Calculated properties

Formula  Symmetry  System  measured  Method  Remark  Result
Hf$_{3}$ZrO$_{8}$  P1  -  -  r2SCAN  -  electron effective mass m* 1.55 m_0
thallium antimony sulfide  R$\bar{3}$m  -  -  PET-OMat-S (machine-learned potential)  -  softest optical mode frequency at q = 0 (negative if unstable) 31.96 cm⁻¹
Hf$_{2}$Ge  I4/mcm  -  -  SCAN  -  density of states within about 0.2 eV of the Fermi energy 0.362 states/eV per atom
w-boron nitride  -  biaxial ε$_{∥}$ = -1.6%, (11$\bar{2}$0) plane  unstrained BN (hexagonal, AA' stacking, P63/mmc): highest zone-centre phonon 1367 cm⁻¹ (infrared spectroscopy)  PBEsol  without LO-TO splitting  ω$_{max}$(Γ) 1141 cm⁻¹
BaAg$_{2}$SnS$_{4}$  I222  biaxial ε$_{∥}$ = +0.5%, (001) plane  BaAg2SnS4 (I222): a = 6.885, b = 7.122, c = 8.136 Å (single crystal, single-crystal X-ray diffraction, on the paper's own axes); unstrained BaAg2SnS4 (orthorhombic, I222): density 4.994 g/cm³ (directly measured density)  r2SCAN  -  a 6.883 angstrom; unit cell dimension b 7.269 angstrom; lattice constant c 8.153 angstrom; calculated density 4.885 g/cc; nearest-neighbor distance averaged over all atoms 2.537 angstrom; smallest first-neighbour distance of sulfur 2.408 angstrom
GaAl4As5  Cm  -3% uniaxial strain along [001], other dimensions held  -  r2SCAN  doubtful  electron effective mass m* 0.32 m_0
CsTlBr$_{3}$  Fm$\bar{3}$m  -  -  PBEsol  -  calculated band-gap energy 0.38 eV
PdNiSi2  Pmc21  -2.4% uniaxial strain along [100], other dimensions held  -  PBEsol  doubtful  total energy per atom referenced to zero strain 5.627 meV atom⁻¹
lithium calcium silicate  P3$_{1}$21  -  -  rigid-ion Morse (force field)  -  VRH shear modulus G 35.23 GPa; Hill Young's modulus E$_{H}$ 94.26 GPa; single-crystal elastic constant C11 122.6 GPa; single-crystal elastic constant C12 72.28 GPa; single-crystal elastic constant C13 78.41 GPa; single-crystal elastic constant C33 189.7 GPa
Cd$_{2}$Zn$_{2}$S$_{3}$Se  P3m1  biaxial ε$_{∥}$ = +1.5%, (0001) plane  -  PET-OMAD-S (machine-learned potential)  -  total energy per atom referenced to zero strain 3.469 meV atom⁻¹; average in-plane stress (tensile positive) 1.605 GPa
WN  P63/mmc  +2.25% uniaxial strain along [1-100]  unstrained WN (P-6m2): volume 10.23 Å³/atom (diffraction)  SevenNet-0 (machine-learned potential)  -  atomic volume 10.4 Å3/atom
cubic STO  Pm$\bar{3}$m  -  band gap 3.2 eV (powder, photoelectrochemical photocurrent spectrum)  r2SCAN  -  calculated band-gap energy 2.22 eV
VHfS$_{4}$  P2/m  -  -  HSEsol  -  largest single-site spin moment (m$_{max}$) 0.992 μ_B
Pb2TiSnO6  P4mm  +2% uniaxial strain along [110]  -  LDA  doubtful: it relaxed to a cell whose proportions differ from the given one's by over 8%  atomic volume 12.7 Å3/atom
SnHf$_{5}$N$_{8}$  R$\bar{3}$m  -3% (0001) biaxial strain, out-of-plane dimension fixed  -  PBE  -  electron effective mass m* 0.38 m_0
HfZrS$_{4}$  -  freestanding sheet, both in-plane lattice constants changed by +0.75%  -  HSE06  -  calculated band-gap energy 2.03 eV
ZrSi5N8  Pm  on the lattice of GeSi5N8  -  HSE06@PBE  -  calculated band-gap energy 4.44 eV
TiO2-II  Pbcn  -  TiO2 (P42/mnm): volume 10.41 Å³/atom (diffraction)  Buckingham (force field)  -  atomic volume 10.0 Å3/atom
purple plague (AuAl2)  Fm-3m  -1% uniaxial strain along [111]  unstrained AuAl2 (Fm-3m): volume 18.00 Å³/atom (diffraction)  EAM (force field)  -  atomic volume 20.0 Å3/atom
GaPS2Se2  P2/m  -  -  PBE+D3(BJ)  -  atomic volume 19.2 Å3/atom
L10 NiFe  P4/mmm  +1.6% [001] uniaxial strain  -  PBEsol  -  softest optical mode frequency at q = 0 (negative if unstable) 205.3 cm⁻¹
hexagonal diamond silicon  P6$_{3}$/mmc  +2.4% strain along the [1$\bar{1}$00] axis, no transverse cell relaxation  unstrained Si (4-layer polytype, P63/mmc): highest zone-centre phonon 516 cm⁻¹ (powder, Raman at room temperature)  SCC-DFTB (tight binding)  without LO-TO splitting  ω$_{max}$(Γ) 502 cm⁻¹
Ga4Se3Te3  -  sheet, on the lattice of Sb4Se3Te3  -  PBE  doubtful: the gap is so narrow that the bands may be inverted  electron effective mass m* 0.16 m_0
WTi$_{3}$Si$_{2}$Ge$_{2}$  Pm  -  -  MACE-MPA-0 (machine-learned potential)  doubtful: it relaxed to a cell whose proportions differ from the given one's by over 8%  incompressibility 131 GPa
Eu$_{2}$STe  P4/mmm  +2% [001] uniaxial strain  -  HSE06  -  magnetic moment per atom 3.50 Bohr magnetons per atom
GeSi5  P3m1  -  -  HSE06  -  calculated direct gap E$_{g}$,dir 2.149 eV
SnGe$_{2}$SeTe$_{2}$  P3m1  biaxial ε$_{∥}$ = -1.5%, (0001) plane  -  HSE06@PBE  -  calculated direct gap E$_{g}$,dir 0.513 eV
Co2PtNi5  Cmmm  -  -  PBEsol  -  density of states within about 0.2 eV of the Fermi energy 1.452 states/eV per atom; spin polarization P close to the Fermi level -76.61 %; largest single-site spin moment (m$_{max}$) 1.710 μ_B
rock salt scandium nitride  Fm$\bar{3}$m  biaxial ε$_{∥}$ = +2%, (001) plane  -  PBE  -  softest optical mode frequency at q = 0 (negative if unstable) 214.5 cm⁻¹
β-mercury  I4/mmm  -  Debye temperature 93 K (β (tetragonal)); Hg (solid, R-3m): Poisson's ratio 0.364 (83 K), longitudinal speed of sound 1.7 km/s (solid, probably near melting point)  PET-MAD-S 1.6 (machine-learned potential)  doubtful: it relaxed to a cell whose proportions differ from the given one's by over 8%  single-crystal elastic constant C44 4.23 GPa; isotropic Poisson ratio (VRH) 0.440; aggregate compressional wave velocity V$_{P}$ 1.392 km/s; aggregate shear-wave velocity V$_{S}$ 0.457 km/s; Debye characteristic temperature from elastic data 51.55 K
CoNi$_{2}$Si$_{6}$  I4/mmm  +4.5% [001]/[100] shear strain  -  PBE  -  nearest-neighbor distance averaged over all atoms 2.307 angstrom; smallest first-neighbour distance of cobalt 2.297 angstrom; maximum distance from Co to its first-shell neighbors 2.344 angstrom
TaNbS4  P-6m2  +0.8% biaxial strain in the (0001) plane  -  rVV10  -  atomic volume 20.0 Å3/atom